compound; symmetry; system; functional; remark; volume [Å³/atom]; experimental value
InZn2Pt; I-4m2; -; SevenNet-0 (machine-learned potential); -; 17; -
CdCN2; R-3m; -; r²SCAN; -; 13; volume = 13.10 Å³/atom (diffraction)
SnCu4GeS6; Cm; -; HSE06; -; 19; -
tetragonal BaO2; -; -; LDA; -; 16; volume = 16.33 Å³/atom (diffraction)
NiZrGe half-Heusler; -; +1.5% biaxial strain in the (001) plane; PBEsol; -; 17; -
AlAuTi; P-6m2; -; rev-vdW-DF2; -; 17; -
Zn2Hg2STe3; Pm; at 4 GPa; PET-OMat-S (machine-learned potential); -; 28; -
RbAsCl4; C2; -; PBEsol; -; 32; -
2H-WTe2; P6_3/mmc; -0.8% uniaxial strain along [0001]; vdW-DF-cx; -; 25; -
TeBr3; Cm; at 1.5 GPa; r²SCAN+D4; -; 31; -
Hf2VSi2Ge; Cmmm; -; N12; -; 16; -
BaSrCuAs2; Cmc21; -; r²SCAN; doubtful: it relaxed to a cell whose proportions differ from the given one's by over 8%; 29; -
Cs2Mg2SnTe4; C2/m; -; HSE06; -; 39; -
CuCaO2; P4/mmm; +1.5% uniaxial strain along [110]; r²SCAN; -; 12; -
ZnTi3C; Pm-3m; -; rSCAN; -; 14; -
ZnO; F-43m; -; rigid-ion Morse (force field); -; 12; ZnO (P63mc): volume = 11.90 Å³/atom (293 K, diffraction)
CsGeSe3; P-1; -; r²SCAN; -; 35; CsGeSe3 (Pna21): volume = 34.02 Å³/atom (293 K, diffraction)
V2TiC; Cmcm; -; r²SCAN; -; 11; -
CdHg4Te5; I-4m2; -; r²SCAN; -; 36; -
GaAu2Ti; Fm-3m; -; r²SCAN; -; 17; -
RuV3; Fm-3m; -; LAK; -; 14; -
InNa3P2; Ibam; -; PET-OMat-S (machine-learned potential); -; 26; InNa3P2 (P21/c): volume = 22.15 Å³/atom (diffraction)
Pb4Mg2TeSSe4; C2/m; -; LDA; -; 25; -
FeB-type TiSi; -; -; SevenNet-l3i5 (machine-learned potential); -; 15; -
Zn2ScY; Fm-3m; -; PBEsol; -; 20; -
Si4GeSn3; Cm; -; vdW-DF2; -; 28; -
YTiSb; P4/nmm; -; r²SCAN; -; 23; -
Cs2CaH4; I4/mmm; -; PET-MAD-S 1.6+D3(BJ) (machine-learned potential); -; 23; -
CuGe2As3; Cm; -; SOGGA; -; 22; -
B6P2AsSb3; P3m1; -0.8% biaxial strain in the (10-10) plane; r²SCAN+rVV10; -; 15; -
HfInPd2; Cmmm; -; PBEsol; -; 18; -
GaLiSSe; I2_12_12_1; -2% biaxial strain in the (010) plane; HSE06; -; 21; -